Computed values

Gd2O3 (space group P6/mmm) by PBE => largest on-site spin moment 7.009 μ_B
GeCrTe3, sheet, +0.8% biaxial strain in its plane by rSCAN => largest on-site spin moment 3.245 μ_B
CrAgCsO3 (space group C2/c) by r2SCAN => largest on-site spin moment 1.990 μ_B
VCdO3 (space group Cmcm), initial space group Cmcm by revTPSS => largest on-site spin moment 0.972 μ_B
FeBiLaScO6 (space group R3) by r2SCAN+rVV10 (remark: not the ground state) => largest on-site spin moment 3.856 μ_B
MoK3Cl6 (space group Fm-3m) by PBE => largest on-site spin moment 2.476 μ_B
ZnMnCs2F6 (space group P4/mmm) by PBE+U => largest on-site spin moment 4.670 μ_B
V2TiLiO6 (space group Cm), -2.4% biaxial (100) strain at constant perpendicular cell length by PBE+U => largest on-site spin moment 1.485 μ_B
NiWO4 (space group P2/c), +3% uniaxial strain along [100] by LDA+U (remark: not the ground state) => largest on-site spin moment 1.779 μ_B [lab value: unstrained NiWO4 (P2/c): ordered moment 2.25 μB (single crystal, for Ni, single-crystal neutron diffraction)]
MnGeO3 (space group R3c), at 5 GPa by r2SCAN (remark: not the ground state) => largest on-site spin moment 4.525 μ_B [lab value: MnGeO3 (orthopyroxene (enstatite type), Pbca) at ambient pressure: ordered moment 4.27 μB (for Mn, 1.1 K, second Mn sublattice, neutron diffraction)]
cubic MnRb2F6 by LDA => largest on-site spin moment 2.495 μ_B
Eu2SiO4 (space group P21/c) by PBE+U => largest on-site spin moment 6.740 μ_B [lab value: ordered moment 6.45 μB (for Eu, saturation magnetization per Eu ion)]
perovskite RbMnF3 (space group Pm-3m) by PBEsol+U => largest on-site spin moment 4.639 μ_B
weberite-type AlNiNa2F7, +3.6% shear deformation between [100] and [001] by LDA => largest on-site spin moment 1.679 μ_B [lab value: unstrained AlNiNa2F7 (phase not stated): ordered moment 1.1 μB (for Ni, 4.2 K, neutron diffraction)]
Re2O4Cl5 (space group P1), ε_biax = +1.5% in the (001) plane by r2SCAN => largest on-site spin moment 0.783 μ_B
Cr2ScCuSe6 (space group R3) by HSE06 => largest on-site spin moment 3.089 μ_B